Calculated properties

With r2SCAN+D3(BJ), we obtain for C5H3ClN2O2 [P1] (8 GPa) a unit-cell edge length a of 3.270 angstrom, a lattice parameter b of 5.451 angstrom, a lattice parameter c of 6.620 angstrom, a ρ of 2.299 g/cc, a mean nearest-neighbor separation of 1.220 angstrom and a shortest bond length from N to its first coordination sphere of 1.223 angstrom. Measurements on C5H3ClN2O2 (P1) find a = 3.76, b = 5.864, c = 7.019 Å (single crystal, 100 K, single-crystal X-ray diffraction, on the paper's own axes).
Calculations on titanium cobalt iridium germanide (Ti2CoIrGe2) [Pmc2_1] with HSE06 yield a volume of 14.3 Å³ per atom.